First-principles data

Y3LuS4Te2 (P1), C2 ordering / r2SCAN meta-GGA / lattice constant a: 6.767 Å / b-axis length: 6.767 Å / unit-cell edge length c: 7.503 Å / volumetric mass density: 4.603 g cm⁻³ / average nearest-neighbor distance ⟨d_NN⟩: 2.762 Å
Ge2O3H2 (R-3) / HSE06+D3 (remark: doubtful: two programs disagree under rev-vdW-DF2) / lattice constant a: 9.180 Å
Nb2MoSe2Te4 (P3m1) / r2SCAN+rVV10 / lattice constant a: 3.543 Å / unit-cell edge length c: 21.35 Å / volumetric mass density: 6.797 g cm⁻³ / average nearest-neighbor distance ⟨d_NN⟩: 2.716 Å
Ti3Ni4 (I4/mmm) / r2SCAN meta-GGA / lattice constant a: 3.078 Å / unit-cell edge length c: 19.11 Å / volumetric mass density: 6.941 g cm⁻³ / average nearest-neighbor distance ⟨d_NN⟩: 2.491 Å
HgBrI (Cmc21), at 4 GPa / rev-vdW-DF2 / lattice constant a: 4.059 Å / b-axis length: 7.030 Å / unit-cell edge length c: 12.25 Å / volumetric mass density: 7.740 g cm⁻³ / average nearest-neighbor distance ⟨d_NN⟩: 2.878 Å
NbMo3Se6Te2 (P3m1), +1.6% equibiaxial strain in (0001) / r2SCAN+D3(BJ) / lattice constant a: 3.453 Å / unit-cell edge length c: 26.21 Å / volumetric mass density: 6.811 g cm⁻³ / average nearest-neighbor distance ⟨d_NN⟩: 2.591 Å / distance from molybdenum to the closest atom in its first coordination shell: 2.546 Å / maximum first-shell bond length around molybdenum: 2.715 Å
NiTi (P31m), at 4 GPa / GGA-PBEsol / lattice constant a: 7.116 Å / unit-cell edge length c: 5.233 Å / volumetric mass density: 6.940 g cm⁻³ / average nearest-neighbor distance ⟨d_NN⟩: 2.445 Å / distance from nickel to the closest atom in its first coordination shell: 2.404 Å / maximum first-shell bond length around nickel: 2.829 Å; vs experimental value: NiTi (phase not stated) at ambient pressure: density = 6450 kg/m³
SrCuInS3 (Cmcm) / r2SCAN meta-GGA / lattice constant a: 3.887 Å / b-axis length: 12.73 Å / unit-cell edge length c: 10.11 Å / volumetric mass density: 4.806 g cm⁻³ / average nearest-neighbor distance ⟨d_NN⟩: 2.496 Å / distance from copper to the closest atom in its first coordination shell: 2.329 Å
Li9NTe3 (Pm-3m) / GGA-PBEsol / lattice constant a: 6.031 Å / volumetric mass density: 3.476 g cm⁻³ / average nearest-neighbor distance ⟨d_NN⟩: 2.354 Å
Fe4Co2PdNi (P4mm) / GGA-PBEsol / lattice constant a: 2.673 Å / unit-cell edge length c: 12.93 Å / volumetric mass density: 9.104 g cm⁻³ / average nearest-neighbor distance ⟨d_NN⟩: 2.456 Å / distance from cobalt to the closest atom in its first coordination shell: 2.387 Å / maximum first-shell bond length around cobalt: 2.933 Å
La2IrIn8 (P4/mmm) / r2SCAN meta-GGA / lattice constant a: 4.732 Å / unit-cell edge length c: 12.43 Å / volumetric mass density: 8.287 g cm⁻³ / average nearest-neighbor distance ⟨d_NN⟩: 3.080 Å; vs experimental value: a = 4.703, c = 12.36 Å (powder X-ray diffraction of In-flux-grown crystals)
Fe2Co9Pd (P3m1), uniaxially strained by +1% along [0001] / GGA-PBEsol / lattice constant a: 2.494 Å / unit-cell edge length c: 24.50 Å / volumetric mass density: 9.421 g cm⁻³ / average nearest-neighbor distance ⟨d_NN⟩: 2.448 Å / distance from palladium to the closest atom in its first coordination shell: 2.494 Å / maximum first-shell bond length around palladium: 2.676 Å